We ran rVV10 on BaSrTi2O6 [Fm-3m] (+4.5% biaxial strain in the (001) plane) and found that its energy relative to the unstrained structure is 46.51 meV/atom and its average of the two in-plane principal stresses (tension taken as positive) is 12.08 GPa.
When monoclinic MgCd<sub>3</sub>Zn<sub>2</sub>O<sub>6</sub> (magnesium cadmium zinc oxide) [Cm] is calculated with DFT-PBE, the E<sub>f</sub> is -1.39 eV atom⁻¹.
When an atomically thin sheet of Bi<sub>4</sub>O<sub>3</sub>Te<sub>3</sub> is calculated with hybrid DFT (HSE06), the ionisation energy is 5.63 eV.
We ran DFT-PBEsol on NaInW2O8 [P2] and found that its computed E<sub>g</sub>^dir is 3.027 eV.
We ran PBE+D3(BJ) on trigonal ordered InTe<sub>0.25</sub>Se<sub>0.5</sub>S<sub>0.25</sub> [P3m1] and found that its cell parameter a is 4.061 Å, its lattice parameter c is 16.59 Å, its mass per unit volume is 5.445 g/cm³ and its mean NN distance is 2.674 Å.
We ran hybrid DFT (HSE06) on Sn3GeS8 [P2/m] and found that its computed E<sub>g</sub>^dir is 1.817 eV.
When a sheet of Sc2SeTe2 (+2.4% uniaxial strain in its plane, at right angles to a shortest lattice vector, other dimensions held) is calculated with DFT-PBE, the conduction band minimum below the vacuum level is 4.65 eV.
When Sr2HfMnO6 [P4/mmm] (at 5 GPa) is calculated with DFT-PBEsol (remark: not the ground state; doubtful), the N(E) within ~0.2 eV of E<sub>F</sub> is 0.125 states/eV per atom and the spin polarization ratio near the Fermi energy is 95.73 %.
When cubic ordered Zn<sub>2</sub>Sn<sub>0.5</sub>Si<sub>0.5</sub>O<sub>4</sub> [F-43m] is calculated with revTPSS, the electron band mass is 0.23 m0.
When tetragonal Cd<sub>4</sub>SnSeTe<sub>4</sub> [P4mm] is calculated with LAK (remark: doubtful: the cell's symmetry or starting geometry may have kept it from a lower structure), the N(E) within ~0.2 eV of E<sub>F</sub> is 0.550 states/eV per atom.
When SnMoS4 [P-6m2] (+1.2% biaxial strain in the (0001) plane) is calculated with rev-vdW-DF2, the volume per atom is 20.4 Å³/atom.
As measured, unstrained HfO2 (monoclinic, P21/c) has a smallest direct gap of 5.61 eV (powder, 300 K, diffuse reflectance). We ran HSE06@PBE on monoclinic hafnia (+1.5% (001) biaxial strain) and found that its computed E<sub>g</sub>^dir is 5.901 eV.
When chalcopyrite copper aluminum ditelluride is calculated with DFT (r2SCAN) (remark: doubtful: it includes the strain energy of another functional's geometry), the E<sub>f</sub> is -0.43 eV atom⁻¹.
When rhombohedral ZnBi<sub>2</sub>PbO<sub>6</sub> (zinc bismuth lead oxide) [R3] is calculated with DFT (r2SCAN) (remark: doubtful: it includes the strain energy of another functional's geometry), the E<sub>f</sub> is -1.29 eV atom⁻¹.
Experiment gives Se (P3121) a smallest direct gap of 1.95 eV (at an unstated temperature). When trigonal selenium is calculated with DFT (r2SCAN), the computed E<sub>g</sub>^dir is 1.469 eV.
When MnFe2Pd3Ni6 [Pmm2] is calculated with MACE-MPA-0 (machine-learned potential), the Hill-averaged shear modulus G<sub>H</sub> is 86.24 GPa, the modulus of elasticity (Hill average) is 222.7 GPa, the Hill-averaged Poisson ratio is 0.291, the longitudinal sound velocity v<sub>l</sub> (polycrystalline) is 5.633 km/s, the aggregate shear-wave velocity V<sub>S</sub> is 3.058 km/s and the Debye temperature from elastic constants is 436.8 K.
In experiments on NiSi (orthorhombic Pnma), a = 5.178, b = 3.331 Å (Pnma setting, powder XRD, on the paper's own axes). In experiments on unstrained NiSi (Pnma), the density is 5.93 g/cm³. When MnP-type NiSi [Pnma] (-0.8% biaxial strain in the (001) plane) is calculated with DFT-PBEsol, the cell parameter a is 5.048 Å, the lattice constant b is 3.352 Å, the lattice parameter c is 5.564 Å, the mass per unit volume is 6.122 g/cm³, the mean NN distance is 2.261 Å and the distance from silicon to the closest atom in its first coordination shell is 2.261 Å.
We ran DFT-PBE on fluorite-type PtSn<sub>2</sub> and found that its N(E) within ~0.2 eV of E<sub>F</sub> is 0.364 states/eV per atom, its mean magnitude of the group velocity on the Fermi surface is 8.853 10⁵ m/s, its Hill-averaged shear modulus G<sub>H</sub> is 24.04 GPa, its modulus of elasticity (Hill average) is 66.32 GPa, its elastic modulus C<sub>11</sub> is 131.4 GPa and its elastic modulus C<sub>12</sub> is 71.62 GPa.
We ran GFN1-xTB (tight binding) on In3AlGa2P3As3 [P31c] and found that its volume per atom is 24.1 Å³/atom.
When monoclinic Si<sub>2</sub>GeO<sub>6</sub> [C2] is calculated with HSE06@PBE, the computed E<sub>g</sub>^dir is 6.682 eV.
We ran DFT (LDA) on cubic TiAl<sub>3</sub>N<sub>4</sub> (titanium aluminum nitride) [P-43m] and found that its N(E) within ~0.2 eV of E<sub>F</sub> is 0.487 states/eV per atom and its largest local spin magnetic moment μ<sub>spin</sub> is 0.000 μB.
We ran WC on tetragonal Mn-Fe-Pt compound MnFePt<sub>6</sub> [P4/mmm] (+3% (001) biaxial strain) and found that its N(E) within ~0.2 eV of E<sub>F</sub> is 0.823 states/eV per atom, its spin polarization ratio near the Fermi energy is 5.08 % and its largest local spin magnetic moment μ<sub>spin</sub> is 4.017 μB.
When rhombohedral bismuth ferrite [R3c] (-0.5% (0001) biaxial strain) is calculated with DFT-PBEsol (remark: not the ground state), the strain perpendicular to the (0001) plane is 0.589 %.
In experiments on MoSSe (Janus 2H-type monolayer, P3m1), the highest zone-centre phonon is 441 cm⁻¹ (monolayer, 298 K, Raman). When bulk Janus 3R-MoSSe (uniaxial [11-20] strain of +2%) is calculated with SevenNet-l3i5+D3(BJ) (machine-learned potential) (remark: without LO-TO splitting), the highest optical phonon frequency at Γ is 414 cm^-1.